Calculated properties

In the lab, unstrained C16H4Cl4N4 (P-1) shows a volume of 12.89 Å³/atom (296 K, diffraction). Calculations on triclinic C16H4Cl4N4 (P-1, No. 2) ((010) biaxial strain, ε = -0.5%) with r2SCAN+D3(BJ)-ATM yield an average volume per atom of 12.6 Å3/atom.
Calculations on tetragonal Ba5Sb2OTe (P4/mmm, No. 123) with HSE06 yield an average volume per atom of 38.5 Å3/atom.